Calculated properties

## trigonal Hf₂SSe₅Zr (P3m1), -0.5% uniaxial deformation along [112̄0]
optB88-vdW results
calculated smallest valence-to-conduction band gap at the same k-point: 0.913 eV

## rhombohedral Al₂GaIn₂P₅ (R3m), pressure: 1 GPa
rev-vdW-DF2 results
calculated smallest valence-to-conduction band gap at the same k-point: 0.995 eV

## tetragonal Si₂Sn (I4̄m2), (001)-plane biaxial strain: -1%
B3LYP results
calculated smallest valence-to-conduction band gap at the same k-point: 1.542 eV

## Mg2CuGaSe4 (I-42m), on the lattice of Mg2CuGaS4
hybrid DFT (HSE06) results
calculated smallest valence-to-conduction band gap at the same k-point: 2.889 eV

## tetragonal LuO₈ScV₂ (I4̄m2)
r2SCAN+D3(BJ)-ATM results
calculated smallest valence-to-conduction band gap at the same k-point: 3.157 eV

## O (C2/m)
BEEF-vdW results
calculated smallest valence-to-conduction band gap at the same k-point: 1.196 eV

## zinc selenide, +1.5% uniaxial deformation along [001]
GW (G0W0@HSE06) results
calculated smallest valence-to-conduction band gap at the same k-point: 2.873 eV
lab value: unstrained ZnSe (F-43m): band gap = 2.8 eV (0 K)

## HfSnO4 (I-4m2), +0.8% biaxial strain in the (110) plane
hybrid DFT (HSE06) results
calculated smallest valence-to-conduction band gap at the same k-point: 5.117 eV

## rhombohedral O₂RbY (R3̄m)
DD-RSH-CAM results
calculated smallest valence-to-conduction band gap at the same k-point: 3.632 eV
median optical transition energy: 11.89 eV

## orthorhombic tantalum pentoxide (Cmmm), pressure: 1.5 GPa
HLE17 results
calculated smallest valence-to-conduction band gap at the same k-point: 2.845 eV
lab value: Ta2O5 (Amm2) at ambient pressure: band gap = 4.0 eV (powder, diffuse reflectance)

## hexagonal CaHgO₂ (P6₃/mmc)
rVV10 results
calculated smallest valence-to-conduction band gap at the same k-point: 1.945 eV

## GaBP2 (R3m)
GW (G0W0@r2SCAN) results
calculated smallest valence-to-conduction band gap at the same k-point: 2.140 eV

## orthorhombic AlAuS₃Sr (Cmcm)
DD-r2SCANH+SOC results
calculated smallest valence-to-conduction band gap at the same k-point: 2.894 eV

## In5Al3P8 (R3m)
HSEsol+SOC results
calculated smallest valence-to-conduction band gap at the same k-point: 1.952 eV

## rhombohedral barium carbonate (R3m), (0001)-plane biaxial strain: +0.5%
hybrid DFT (HSE06) results
calculated smallest valence-to-conduction band gap at the same k-point: 6.493 eV
energy relative to the unstrained structure: 0.175 meV/atom
average of the two in-plane principal stresses (tension taken as positive): 0.518 GPa

## orthorhombic NO₂ScTi (I2₁2₁2₁)
DFT (r2SCAN) results
calculated smallest valence-to-conduction band gap at the same k-point: 2.059 eV

## rhombohedral magnesium nitride (R3̄c), pressure: 8 GPa
DFT-PBEsol results
calculated smallest valence-to-conduction band gap at the same k-point: 1.552 eV
lab value: Mg3N2 (anti-bixbyite, Ia-3) at ambient pressure: band gap = 2.8 eV

## AgCuSc2Se4 (I-42m), +0.75% uniaxial strain along [001]
hybrid DFT (HSE06) results
calculated smallest valence-to-conduction band gap at the same k-point: 2.348 eV

## tetragonal Br₂CdCl₂Cs₂ (I4/mmm)
r2SCAN0+SOC results
calculated smallest valence-to-conduction band gap at the same k-point: 5.238 eV

## BaZrSb2O8 (P-3m1), on the lattice of BaZrP2O8
PBEsol0 results
calculated smallest valence-to-conduction band gap at the same k-point: 5.376 eV

## cubic Br₆Rb₂Zr (Fm3̄m)
rMGGAC results
calculated smallest valence-to-conduction band gap at the same k-point: 3.454 eV

## InAl3AsSb3 (R3m)
GW (G0W0@r2SCAN) results
calculated smallest valence-to-conduction band gap at the same k-point: 0.571 eV

## tetragonal BeCdSe₄Zn₂ (P4̄2m), fixed BeZn₂CdS₄ cell
GW (G0W0@PBE) results
calculated smallest valence-to-conduction band gap at the same k-point: 3.078 eV

## rhombohedral AsAuBa₂ (R3̄m)
MS2 results
calculated smallest valence-to-conduction band gap at the same k-point: 0.682 eV